Simulation summary

At the GGA-PBE level, Zintl phase TlNa (+1% (110) biaxial strain) shows a calculated band gap of 0.00 eV.
At the GGA-PBE level, K2CaC2O6 (R-3m) (-1.5% biaxial strain in the (0001) plane) shows a volume of 14.2 Å³ per atom. In experiments on unstrained K2CaC2O6 (R-3m), the volume is 13.80 Å³/atom (diffraction).
At the GGA-PBEsol level, MgVPCl (P4/mmm) (-1.5% biaxial strain in the (001) plane) (remark: doubtful) shows a density of states within about 0.4 eV of the Fermi level of 0.666 states/eV per atom.
According to optB88-vdW, MoWO4 (#187) has a volume of 11.5 Å³ per atom.
According to r²SCAN, InYBa2Se5 (#36) (-0.5% (001) biaxial strain) has a longest distance from Ba to its first shell of neighbours of 3.920 Å and a strain normal to the (001) plane of 0.503 %.
At the SevenNet-0 (machine-learned potential) level, AlLaO3 (#74) shows an energy of formation of -3.34 eV per atom. When La2Al2O6 (R-3c) is measured, the formation enthalpy is -3588 kJ/mol (298 K).
According to EAM (force field), TiMoCoAl (Pmmm) (remark: doubtful: it relaxed to a cell whose proportions differ from the given one's by over 8%) has a volume of 15.6 Å³ per atom.
At the rigid-ion Morse (force field) level, TiZrO4 (#119) (+3% (001) biaxial strain) shows a volume of 13.4 Å³ per atom.
According to GGA-PBEsol, In2Ni3 (#166) (+2.4% shear, axes [11-20] and [1-100]) has a calculated band gap of 0.00 eV.
According to r²SCAN, Ge4SSe2Te (Pm) has a calculated smallest direct gap of 0.827 eV.
According to r²SCAN+rVV10, WMoRuO9 (P4mm) (remark: doubtful: it includes the strain energy of another functional's geometry) has an energy of formation of -1.68 eV per atom.
According to LDA (VWN), CuAl (#187) (lattice fixed to that of TiCu) has a density of states within about 0.2 eV of the Fermi level of 0.291 states/eV per atom and a mean Fermi velocity of 9.423 10⁵ m/s.
At the GGA-PBE level, AlScYN3 (#44) shows a hole mass (harmonic mean over directions) of 0.381 m_e.
At the MACE-MPA-0+D3(BJ) (machine-learned potential) level, PbGe2SiO8 (#156) shows a volume of 23.0 Å³ per atom.
At the HSE06@PBE level, Ba3B2As4 (P212121) (+2% biaxial strain in the (010) plane) shows a calculated smallest direct gap of 2.083 eV.
At the LDA level, Al6PAs5 (#156) shows a volume of 22.1 Å³ per atom.
According to GGA-PBEsol, Sn2Ge3SiN8 (C2/m) (-0.8% uniaxial strain along [100]) has a lattice constant a of 10.21 Å, a lattice constant b of 6.012 Å, a lattice constant c of 5.954 Å, a density of 6.601 g/cm³, a mean distance to the nearest neighbour of 1.943 Å and a shortest distance from Si to its first shell of neighbours of 1.921 Å.
According to GGA-PBE, NiCoAs2 (#164) (-1.6% uniaxial strain parallel to [11-20]) has a volume of 14.1 Å³ per atom.
At the GGA-PBEsol level, Sn3Ge3Si4 (#44) (+0.75% (001) biaxial strain) shows a density of states within about 0.2 eV of the Fermi level of 0.068 states/eV per atom, an energy relative to the unstrained cell of 0.908 meV/atom and a mean in-plane stress, positive in tension of 0.787 GPa.
At the HSE06@PBE level, ZrHfO4 (#65) (+1% uniaxial strain parallel to [100]) shows a calculated band gap of 5.59 eV.
At the revPBE level, Ni9Fe2Mn (#123) ((110) plane strained biaxially by +3%, remaining dimensions unchanged) shows a net moment of 1.23 μB per atom.
At the HSE06@PBE level, InAlO3 (Imma) shows a calculated band gap of 3.18 eV.
At the MACE-MPA-0 (machine-learned potential) level, Ni3PtGeSi3 (#6) (remark: without LO-TO splitting) shows a top optical phonon of 375 cm⁻¹.
According to B3LYP, HfSnO4 (P-4m2) has a calculated smallest direct gap of 3.657 eV.
At the GGA-PBEsol level, LuScTa2O8 (P2) shows a lattice constant a of 4.889 Å, a lattice constant b of 5.678 Å, a lattice constant c of 5.146 Å, a density of 8.259 g/cm³, a mean distance to the nearest neighbour of 1.962 Å and a β of the conventional cell of 92.42 °.
At the Stillinger-Weber (force field) level, Cd6S3SeTe2 (#156) shows a bulk modulus of 51 GPa.
According to GGA-PBEsol, BiMnS2Cl (#12) ((001) plane strained biaxially by +3%, remaining dimensions unchanged) has a mean distance to the nearest neighbour of 2.552 Å, a shortest distance from Bi to its first shell of neighbours of 2.612 Å and a longest distance from Bi to its first shell of neighbours of 3.005 Å.
At the SevenNet-l3i5+D3(BJ) (machine-learned potential) level, BC8 C (-1.2% (110) biaxial strain) shows a volume of 5.4 Å³ per atom. Measurements on unstrained C (Fd-3m) find a volume of 5.67 Å³/atom (313 K, diffraction).
At the GGA-PBE level, SnCSi2O8 (P3) (on the lattice of GeCSi2O8) shows a calculated band gap of 2.60 eV.
At the GGA-PBE level, In6P5As (R3) shows a hole mass (harmonic mean over directions) of 0.086 m_e.
According to GGA-PBE, hawleyite (CdS) (-3% (111) biaxial strain) (remark: without LO-TO splitting) has a top optical phonon of 233 cm⁻¹. Measurements on CdS (F-43m) find a highest zone-centre phonon of 246 cm⁻¹ (film, 4.1 nm, 100 K, in situ resonant Raman).
According to GGA-PBE, Rh3Fe2B2C2 (#194) has a lattice constant a of 3.222 Å and a lattice constant c of 19.88 Å.